## B20 RuSi, -0.75% isotropic strain within the (001) plane
PBE results
density: 8.108 g/cm³
mean distance to the nearest neighbour: 2.398 Å
shortest distance from Ru to its first shell of neighbours: 2.398 Å
longest distance from Ru to its first shell of neighbours: 2.903 Å
strain normal to the (001) plane: 0.883 %
experiment: unstrained RuSi (cubic, T^4, P213): density 8.3 g/cm³

## ordered Ge0.1Si0.9 in Cm, monoclinic
PBE results
density: 2.596 g/cm³
mean distance to the nearest neighbour: 2.374 Å
lattice constant a: 12.90 Å
lattice constant b: 3.891 Å
lattice constant c: 9.528 Å
β of the conventional cell: 119.5 °

## In1 Sb1, +3% isotropic strain within the (001) plane
PBEsol results
density: 5.526 g/cm³
mean distance to the nearest neighbour: 2.850 Å
shortest distance from In to its first shell of neighbours: 2.850 Å
longest distance from In to its first shell of neighbours: 2.850 Å
strain normal to the (001) plane: -3.379 %
experiment: unstrained In1 Sb1 (cubic -43m, F-43m): density 5770 kg/m³

## Au3 Mg1 in P6_3/mmc, hexagonal
PBE results
density: 14.36 g/cm³
mean distance to the nearest neighbour: 2.897 Å
lattice constant a: 5.826 Å
lattice constant c: 4.841 Å
mean distance from the Au site to its 12 nearest neighbours: 2.932 Å

## B2AlN3 in R3
PBE results
density: 3.342 g/cm³
mean distance to the nearest neighbour: 1.625 Å
lattice constant a: 4.800 Å
lattice constant c: 13.54 Å
mean distance from the B site to its 4 nearest neighbours: 1.639 Å

## Au1 S2 Y1 in P3m1, trigonal
PBEsol results
density: 6.213 g/cm³
mean distance to the nearest neighbour: 2.565 Å
lattice constant a: 4.390 Å
lattice constant c: 5.605 Å
mean distance from the Y site to its 4 nearest neighbours: 2.613 Å

## O5 Ta2 in I4/mmm, tetragonal
PBE results
density: 5.448 g/cm³
mean distance to the nearest neighbour: 1.921 Å
lattice constant a: 5.291 Å
lattice constant c: 9.621 Å
shortest distance from Ta to another atom: 1.900 Å
experiment: O5 Ta2 (phase not stated): density 8.2 g/cm³ (given as specific gravity)

## Cd1 O6 Pb1 Te2 in Pm, monoclinic
PBEsol results
density: 6.929 g/cm³
mean distance to the nearest neighbour: 2.005 Å
lattice constant a: 4.016 Å
lattice constant b: 5.779 Å
lattice constant c: 6.931 Å
β of the conventional cell: 92.19 °

## C1 Hf1 N1 Nb1 in P4/mmm, tetragonal
r2SCAN results
density: 10.75 g/cm³
mean distance to the nearest neighbour: 2.234 Å
lattice constant a: 3.206 Å
lattice constant c: 4.468 Å
mean distance from the Hf site to its 6 nearest neighbours: 2.256 Å

## Al2 In2 N3 P1 in Pm, monoclinic
PBEsol results
density: 4.957 g/cm³
mean distance to the nearest neighbour: 2.061 Å
lattice constant a: 5.805 Å
lattice constant b: 3.426 Å
lattice constant c: 6.007 Å
β of the conventional cell: 90.73 °

## S4 Sn1 Ti1 in P3m1, trigonal
r2SCAN+D3(BJ) results
density: 3.837 g/cm³
mean distance to the nearest neighbour: 2.494 Å
lattice constant a: 3.544 Å
lattice constant c: 11.73 Å
mean distance from the Ti site to its 6 nearest neighbours: 2.450 Å

## Hf1 Se1 Te1 in P-6m2, hexagonal
rev-vdW-DF2 results
density: 7.805 g/cm³
mean distance to the nearest neighbour: 2.799 Å
lattice constant a: 3.743 Å
lattice constant c: 13.51 Å
mean distance from the Hf site to its 6 nearest neighbours: 2.799 Å

## YFe5 in P6/mmm
PBEsol results
density: 7.570 g/cm³
mean distance to the nearest neighbour: 2.474 Å
lattice constant a: 4.900 Å
lattice constant c: 3.884 Å
mean distance from the Fe site to its first shell of neighbours: 2.418 Å
experiment: a = 4.87, c = 4.06 Å (diffraction)

## SnMoSe2Te2 in P3m1
PBE+D3(BJ) results
density: 7.036 g/cm³
mean distance to the nearest neighbour: 2.740 Å
lattice constant a: 3.505 Å
lattice constant c: 13.93 Å
mean distance from the Sn site to its 6 nearest neighbours: 2.950 Å

## As1 Nb1 in I4_1md, tetragonal
PBE results
density: 7.876 g/cm³
mean distance to the nearest neighbour: 2.630 Å
lattice constant a: 3.471 Å
lattice constant c: 11.75 Å
mean distance from the As site to its 6 nearest neighbours: 2.634 Å
experiment: density 7.93 g/cm³ (tetragonal), a = 3.452, c = 11.673 Å (tetragonal As1 Nb1-type, 300 K, powder XRD)

## ScGa2AlSe6 in R3
PBEsol results
density: 5.241 g/cm³
mean distance to the nearest neighbour: 2.535 Å
lattice constant a: 6.539 Å
lattice constant c: 17.59 Å
mean distance from the Se site to its 4 nearest neighbours: 2.613 Å

## Al2 Ga1 Sb3 in Imm2, orthorhombic
PBE results
density: 4.495 g/cm³
mean distance to the nearest neighbour: 2.692 Å
lattice constant a: 4.402 Å
lattice constant b: 13.20 Å
lattice constant c: 6.217 Å
mean distance from the Sb site to its 4 nearest neighbours: 2.694 Å

## C1 Si1 in P3m1, trigonal
LDA results
density: 3.220 g/cm³
mean distance to the nearest neighbour: 1.794 Å
lattice constant a: 2.706 Å
lattice constant c: 9.781 Å
mean distance from the C site to its 4 nearest neighbours: 1.683 Å
experiment: C1 Si1 (α, P63mc): density 3.17 g/cm³ (ceramic, sintered with B and Al additions, about 99% dense)

## Ga1 Li1 Te2 in R-3m, rhombohedral
PBE results
density: 5.517 g/cm³
mean distance to the nearest neighbour: 2.894 Å
lattice constant a: 4.036 Å
mean distance from the Li site to its 6 nearest neighbours: 2.996 Å

## Mg1 O1 in Pm-3n, cubic
PBE results
density: 2.244 g/cm³
mean distance to the nearest neighbour: 1.992 Å
lattice constant a: 5.635 Å
shortest distance from Mg to another atom: 1.992 Å
experiment: Mg1 O1 (Fm-3m): density 3.58 g/cm³ (Irtran 5)

## cubic HgF2
PBEsol results
density: 9.289 g/cm³
mean distance to the nearest neighbour: 2.402 Å
lattice constant a: 5.546 Å
mean distance from the Hg site to its 8 nearest neighbours: 2.402 Å
experiment: a = 5.55 Å (fluorite type (C1))

## antifluorite Na2S in Fm-3m
PBEsol results
density: 1.882 g/cm³
mean distance to the nearest neighbour: 2.817 Å
lattice constant a: 6.506 Å
mean distance from the Na site to its 4 nearest neighbours: 2.817 Å
experiment: density 1.86 g/cm³ (298 K), a = 6.526 Å (antifluorite)

## Li6MgF8 in Fm-3m, +1% biaxial strain in the (110) plane
PBEsol results
density: 2.622 g/cm³
mean distance to the nearest neighbour: 1.999 Å
shortest distance from F to its first shell of neighbours: 1.944 Å
longest distance from F to its first shell of neighbours: 2.068 Å
strain normal to the (110) plane: -0.474 %

## Ni1 Zr1 in Pnma, orthorhombic
PBEsol results
density: 7.701 g/cm³
mean distance to the nearest neighbour: 2.592 Å
lattice constant a: 6.259 Å
lattice constant b: 4.100 Å
lattice constant c: 5.039 Å
mean distance from the Zr site to its 7 nearest neighbours: 2.686 Å

## Au2 Ge1 S4 Zn1 in I-42m, tetragonal
PBEsol results
density: 6.610 g/cm³
mean distance to the nearest neighbour: 2.327 Å
lattice constant a: 5.368 Å
lattice constant c: 11.51 Å
mean distance from the Ge site to its 4 nearest neighbours: 2.270 Å

## B4 N1 P3 in Pmm2, orthorhombic
PBE results
density: 3.041 g/cm³
mean distance to the nearest neighbour: 1.784 Å
lattice constant a: 3.075 Å
lattice constant b: 6.169 Å
lattice constant c: 4.322 Å
mean distance from the P site to its 4 nearest neighbours: 1.951 Å

## O3 P2 in Fd-3m, cubic
r2SCAN+D3(BJ) results
density: 2.220 g/cm³
mean distance to the nearest neighbour: 1.651 Å
lattice constant a: 10.96 Å
mean distance from the P site to its 3 nearest neighbours: 1.651 Å
experiment: O3 P2 (monoclinic, P21/m): density 2.135 g/cm³

## Hf3 Nb1 Si8 in C222, orthorhombic
r2SCAN results
density: 7.581 g/cm³
mean distance to the nearest neighbour: 2.595 Å
lattice constant a: 8.518 Å
lattice constant b: 8.796 Å
lattice constant c: 4.988 Å
mean distance from the Nb site to its 10 nearest neighbours: 2.760 Å

## Se2 Zr1 in I-42d, tetragonal
PBE results
density: 3.870 g/cm³
mean distance to the nearest neighbour: 2.544 Å
lattice constant a: 6.226 Å
lattice constant c: 11.03 Å
mean distance from the Zr site to its 4 nearest neighbours: 2.544 Å
experiment: Se2 Zr1 (P-3m1): density 5.47 g/cm³

## Hf1 N3 Ti2 in P-3m1, trigonal
PBE results
density: 8.464 g/cm³
mean distance to the nearest neighbour: 2.166 Å
lattice constant a: 3.092 Å
lattice constant c: 7.492 Å
mean distance from the Hf site to its 6 nearest neighbours: 2.217 Å

## antiperovskite Sc3InN in Pm-3m
PBEsol results
density: 5.095 g/cm³
mean distance to the nearest neighbour: 2.389 Å
lattice constant a: 4.413 Å
mean distance from the Sc site to its 2 nearest neighbours: 2.207 Å
experiment: a = 4.448 Å (diffraction)

## Ag1 N1 O2 in Imm2, orthorhombic
PBEsol results
density: 4.799 g/cm³
mean distance to the nearest neighbour: 1.488 Å
lattice constant c: 4.988 Å
experiment: density 4.453 g/cm³, a = 3.528, b = 6.172, c = 5.181 Å (diffraction, on the paper's own axes)